Calculated properties

Task: estimate the r2SCAN meta-GGA result for a (100)-oriented tetragonal ordered Ba$_{0.5}$Sr$_{0.5}$ZrO$_3$ surface (No. 123).
Answer: surface energy 1.17 J/m²

Task: estimate the r2SCAN meta-GGA result for a (110)-oriented cubic BaCu$_3$Se$_3$ surface (No. 223).
Answer: work function 3.67 eV

Task: estimate the r2SCAN, from the Fermi surface result for orthorhombic CaAu$_2$Si (No. 63).
Answer: mean plasma frequency 5.17 eV

Q: What does r2SCAN meta-GGA give for rhombohedral MgTi$_2$O$_4$ (No. 160)?
A: The least plasma energy over polarisations is 0.19 eV, the ratio of the second-greatest to the greatest of the three principal plasma energies is 1, the share of sunlight that a flat surface absorbs is 65 %, the transmittance of daylight through a film 10 nm thick is 97 %, the plasmonic quality −ε1/ε2 at 633 nm is 0.83 and the reflectance at 633 nm is 25 %.

Task: estimate the a photodiode's simulation (drift-diffusion from r2SCAN+rVV10 and HSE06, with an input set by hand) result for trigonal ordered Hg$_{0.5}$Cd$_{0.5}$S (No. 156) (wavelength: 580, thickness: 600, diameter: 10, bias: 0.5, gap: HSE06, bands: semilocal, shift: 0.36) (remark: with an input set by hand).
Answer: quantum efficiency at 580 nm 98 %, bandwidth-efficiency product 33.96 GHz and saturation current density 2908.3 A/cm²

Task: estimate the HSE06 hybrid DFT result for monoclinic Ca$_3$Ge$_2$P$_4$ (No. 14).
Answer: calculated band gap 1.37 eV

Q: What does an optimally tuned hybrid (PBE-based, with a spin-orbit correction) give for monoclinic LaSe$_2$ (No. 14)?
A: The calculated excess of the least direct gap over the band gap, by the optimally tuned hybrid is 0.58 eV.

Q: What does r2SCAN+U give for spinel Cu2GeO4 (I41/amd)?
A: The free path beyond which half of the heat is carried at 300 K by the Boltzmann equation in r2SCAN+U is 63.6 nm and the share of the heat-carrying phonons' scattering that is by four-phonon collisions at 300 K by the Boltzmann equation in r2SCAN+U is 12.0 %.

Q: What does r2SCAN meta-GGA give for hexagonal SrPtSi (No. 187)?
A: The net moment is 0.00 μB per atom.

Q: What does DFT (PBEsol) give for tetragonal BaLaBi (No. 139)?
A: The density is 7.05 g/cm³, the energy above competing phases is 20 meV/atom and the states at Fermi level is 1.24 per eV per atom.

Q: What does r2SCAN meta-GGA give for tetragonal TcFe$_5$ (No. 123)?
A: The density is 8.62 g/cm³, the energy above competing phases is 18 meV/atom, the cohesive energy is 4.91 eV/atom and the states at Fermi level is 0.60 per eV per atom.

Q: What does r2SCAN meta-GGA give for ZnAl2GeN4 (I-42m)?
A: The volume is 10.9 Å³ per atom.

Q: What does r2SCAN+rVV10 give for a (100)-oriented orthorhombic SmIrSb surface (No. 62)?
A: The surface energy is 1.42 J/m².

Q: What does r2SCAN+rVV10 give for triclinic Re2Se3S (P-1, triclinic)?
A: The bulk modulus is 54 GPa.

Task: estimate the r2SCAN meta-GGA result for orthorhombic Tl$_2$PdSe$_2$ (No. 55).
Answer: volume 26.2 Å³ per atom

Q: What does r2SCAN meta-GGA give for cubic YCu$_3$O$_4$ (No. 223)?
A: The volume is 10.9 Å³ per atom.

Q: What does HSE06 with spin-orbit coupling give for SrCl2·6H2O (P321)?
A: The valley splitting of the valence edge in HSE06 is 0.000 meV, the share of Rashba's pattern in the conduction edge's spins in HSE06 is 0.00 % and the share of Rashba's pattern in the valence edge's spins in HSE06 is 0.00 %.

Q: What does r2SCAN meta-GGA give for a (11$\bar{1}$)-oriented monoclinic Lu$_2$WO$_6$ surface (No. 13)?
A: The surface energy is 1.20 J/m².

Task: estimate the DFT (PBEsol) result for a (001)-oriented orthorhombic Sc$_3$Cu$_4$Si$_4$ surface (No. 71).
Answer: surface energy 1.92 J/m²

Task: estimate the QSGW with the vertex result for orthorhombic InS (Pnnm).
Answer: band gap by QSGW with the vertex 2.04 eV and least direct gap by QSGW with the vertex 2.63 eV
In the lab, it shows a band gap of 1.9 eV (orthorhombic) and a smallest direct gap of 2.58 eV (orthorhombic, single crystal, 10 K, optical absorption).

Task: estimate the r2SCAN meta-GGA result for orthorhombic Sc$_2$TiO$_5$ (No. 36).
Answer: density 3.63 g/cm³, energy above competing phases -6 meV/atom and cohesive energy 7.02 eV/atom

Q: What does r2SCAN meta-GGA give for trirutile CoTa$_2$O$_6$?
A: The energy of formation is -2.69 eV per atom.

Q: What does r2SCAN+rVV10 give for rhombohedral Sr$_4$Se$_3$ (No. 166)?
A: The spin polarisation of the current, negative for the minority spin is 0.00 %, the root-mean-square Fermi velocity is 2.78 10⁵ m/s, the lowest plasma frequency of any direction is 0.51 eV, the resistivity times mean free path is 119.9 10⁻¹⁶ Ω m², the resistivity times mean free path, along the best axis is 86.6 10⁻¹⁶ Ω m² and the resistivity times mean free path, along the worst axis is 517.0 10⁻¹⁶ Ω m².

Q: What does HSE06 hybrid DFT give for orthorhombic CaBeSe$_2$ (No. 43)?
A: The calculated least direct gap is 3.14 eV and the calculated band gap with spin-orbit coupling is 3.08 eV.